DFT results

* Eu2O2Se (No. 164), -2% strain applied along the [11-20] axis: SevenNet-l3i5 (machine-learned potential) volume 19.3 Å³/atom
* CoGa4Ge4Ni3 (No. 121), -2.4% strain applied along the [110] axis: GGA-PBEsol volume 14.1 Å³/atom
* AgSn2Y (No. 123): r²SCAN-L volume 23.7 Å³/atom
* TiCrN2 (C2/m): SevenNet-0 (machine-learned potential) volume 8.9 Å³/atom
* Al2Co3Nb (No. 123): r²SCAN volume 12.1 Å³/atom
* CaMg2As2O8 (P-3): GGA-PBEsol volume 14.6 Å³/atom
* Ga2LaNiRh (No. 119): PET-OMat-S (machine-learned potential) volume 18.5 Å³/atom
* otavite (cadmium carbonate), pressure: 4.5 GPa: r²SCAN volume 11.1 Å³/atom [experiment: CdCO3 (R-3c) at ambient pressure: volume = 11.39 Å³/atom (diffraction)]
* AgGaO5S (No. 15): MACE-MPA-0 (machine-learned potential) volume 12.5 Å³/atom
* ordered Zn0.75Cd0.25S0.25Se0.25Te0.5 (No. 8): MACE-MPA-0 (machine-learned potential) volume 27.3 Å³/atom
* fluorite-type lanthanum dihydride (No. 225): r²SCAN volume 15.2 Å³/atom [experiment: volume = 15.00 Å³/atom (diffraction)]
* Cd4PbS4Se (No. 160): PET-MAD-S 1.6 (machine-learned potential) volume 27.6 Å³/atom
* Al3CuNiRu (No. 38): GGA-PBEsol volume 13.0 Å³/atom
* Br2Cl4HfRb2 (No. 87): r²SCAN+D3(BJ)-ATM volume 30.4 Å³/atom
* CuNaS (No. 187): r²SCAN volume 17.9 Å³/atom
* MgInBr2Cl (P4/mmm), +1% uniaxial strain along [110]: r²SCAN volume 28.0 Å³/atom
* DyO8V2Y (No. 119): r²SCAN volume 13.4 Å³/atom
* Sb4V (No. 15): DFT-LDA (remark: doubtful) volume 25.4 Å³/atom
* NaGeN (P63mc): GGA-PBEsol volume 14.1 Å³/atom
* ordered PbGe0.5Si0.5O4 (No. 12): MACE-MPA-0 (machine-learned potential) volume 11.6 Å³/atom
* I4InLiNa2 (No. 139): GGA-PBEsol volume 33.4 Å³/atom
* RbBr3 (rubidium tribromide) (No. 2): r²SCAN volume 42.4 Å³/atom
* Ge2STe (Cm): PET-MAD-S 1.6 (machine-learned potential) (remark: doubtful: it relaxed to a cell whose proportions differ from the given one's by over 8%) volume 24.9 Å³/atom
* TiAg2 (P6/mmm): r²SCAN volume 16.9 Å³/atom
* Ag2Cl6MgSn (No. 146): PET-MAD-S 1.6 (machine-learned potential) volume 24.7 Å³/atom
* ordered La3As1.5P0.5 (No. 8): r²SCAN volume 33.6 Å³/atom
* CCr2LaSi2 (No. 123), +0.5% strain applied along the [001] axis: rMS-RPBEl volume 14.5 Å³/atom
* Au2Si5Sr2Zn (No. 38): HSE12+SOC volume 19.6 Å³/atom
* Rh3V2 (No. 71), pressure: 8 GPa: r²SCAN volume 13.1 Å³/atom
* ordered LaW2Si0.5Ge1.5C (No. 107): PET-OMAD-S (machine-learned potential) volume 16.6 Å³/atom
* ordered LiGaSe1.5Te0.5 (No. 5): r²SCAN volume 24.9 Å³/atom
* CaCdSi (Cmcm): AM05 volume 22.3 Å³/atom